DFT results

Calculations on MgZn$_2$O$_3$ (space group Cm, #8) (-1% biaxial strain in the (001) plane) with DFT (PBE) yield a unit-cell edge length a of 16.91 Å, a b-axis length of 3.265 Å, a lattice constant c of 5.300 Å, a mass density of 4.609 g/cm^3, a mean nearest-neighbor separation of 1.987 Å and a shortest Mg–X distance (X in the first shell) of 1.970 Å.
With DFT (PBEsol), we obtain for ThCo2Sn2 (space group P4/nmm) (spins ferromagnetic) a unit-cell edge length a of 4.388 Å, a lattice constant c of 9.885 Å, a mass density of 10.25 g/cm^3 and a mean nearest-neighbor separation of 2.625 Å.
With DFT (PBEsol), we obtain for Pt$_2$GeSi (space group Pmn2$_1$, #31) a unit-cell edge length a of 3.626 Å, a b-axis length of 5.707 Å, a lattice constant c of 6.015 Å, a mass density of 13.10 g/cm^3, a mean nearest-neighbor separation of 2.461 Å and a shortest Pt–X distance (X in the first shell) of 2.424 Å.
Calculations on In2GaAlN4 (space group I-4) with DFT (PBEsol) yield a unit-cell edge length a of 4.732 Å, a lattice constant c of 9.280 Å, a mass density of 6.111 g/cm^3 and a mean nearest-neighbor separation of 1.971 Å.
With PBE+D3(BJ), we obtain for Hf$_4$SSe$_7$ (space group Cm, #8) (+2.4% biaxial strain in the (100) plane) a unit-cell edge length a of 24.78 Å, a b-axis length of 3.795 Å, a lattice constant c of 6.555 Å, a mass density of 7.252 g/cm^3, a mean nearest-neighbor separation of 2.654 Å and a shortest Se–X distance (X in the first shell) of 2.682 Å.
Calculations on BaMn$_2$Al$_9$ (space group C2/c, #15) with DFT (PBE) yield a unit-cell edge length a of 6.639 Å, a b-axis length of 21.19 Å, a lattice constant c of 6.638 Å and a conventional unit cell angle β of 97.20 °.
Calculations on TiSnS4 (space group I-4) (-1.5% uniaxial strain along [001]) with DFT-LDA yield a unit-cell edge length a of 5.317 Å, a lattice constant c of 10.03 Å, a mass density of 3.452 g/cm^3, a mean nearest-neighbor separation of 2.271 Å, a shortest S–X distance (X in the first shell) of 2.245 Å and a distance from S to its farthest first-shell neighbor of 2.402 Å.
With rev-vdW-DF2, we obtain for SnO (tin monoxide) (space group Cmc2$_1$, #36) (at 2 GPa) a unit-cell edge length a of 4.613 Å, a b-axis length of 4.968 Å, a lattice constant c of 11.72 Å, a mass density of 6.665 g/cm^3, a mean nearest-neighbor separation of 2.156 Å and a shortest O–X distance (X in the first shell) of 2.156 Å. When SnO (Cmc21) is measured, a = 5, b = 5.72, c = 11.12 Å (diffraction, on the paper's own axes). When SnO (P4/nmm) at ambient pressure is measured, the density is 6.45 g/cm³ (given as specific gravity).